lanthanum selenide LaSe, film, in (001) orientation,, thickness ≈ 9 Å; DFT (PBE); cell parameter a: 4.316 Å; mean NN distance: 2.966 Å; thickness between the outermost atoms: 6.432 Å
intermetallic TiCoPt2Al2 in Amm2; DFT (PBE); cell parameter a: 3.960 Å; lattice constant b: 3.884 Å; c lattice constant: 11.15 Å
Ti2GeO6 in C222; SevenNet-l3i5+D3(BJ) (machine-learned potential); atomic volume: 19 Å^3/atom
ordered TiSnS3.5Se0.5 in P3m1, neutral Vac_Ti center (next to 6 S), 36 atoms per supercell, pure elements as reference; PBE+D3(BJ); formation energy: 5.4 eV
ordered Ga0.5Al0.5P (11-20) in P3m1, d_slab = 3.9 Å; PET-OMat-S (machine-learned potential); surface energy σ: 0.6 J/m2
magnesium zinc oxide Mg5ZnO6 in Cmmm, (010) face, d_slab = 12.7 Å; SevenNet-0 (machine-learned potential); surface energy σ: 0.8 J/m2
γ-GaSe in R3m, sheet, 1 layer; HSE06@PBE; calculated bandgap: 2.9 eV [observed: GaSe (R3m): band gap 3.5 eV (film, doped, 1 layer, 77 K, Scanning tunnelling spectroscopy)]
strontium vanadium manganese oxide Sr3VMnO8 in R3m; hybrid DFT (HSE06) (remark: doubtful); calculated largest Eg near the Fermi energy: 3.428 eV
zinc-blende FeN in F-43m, (110) surface, 6.0 Å film; DFT (PBE) (remark: doubtful); surface energy σ: 1.4 J/m2
NbSi6C7 in R3m; DFT (r2SCAN); cell parameter a: 3.113 Å; c lattice constant: 54.49 Å
palladium nickel silicide PdNiSi2 in Pmc2_1, (010) face, d_slab = 5.9 Å; AM05; work function: 4.2 eV
ordered NiGe0.5Si0.5 (010) in P2_1/m, d_slab = 6.9 Å; DFT (PBE); electronic density of states near the Fermi level (within about 0.2 eV): 0.463 states/eV per atom
tungsten molybdenum carbide WMoC in R3m, (11-20) face, d_slab = 6.0 Å; optB88-vdW; work function: 4.3 eV
Cd2ZnS2Se (100) in I-4m2, d_slab = 4.1 Å; DFT (PBEsol); E_vac − E_VBM: 5.6 eV
4H-SnS2 in P63mc; PBE+D3(BJ); atomic volume: 23 Å^3/atom
hafnium tantalum niobium carbide HfTaNbC3 in Imm2, neutral Vac_Hf center, 30 atoms per supercell, pure elements as reference; DFT (PBEsol); formation energy: 6.2 eV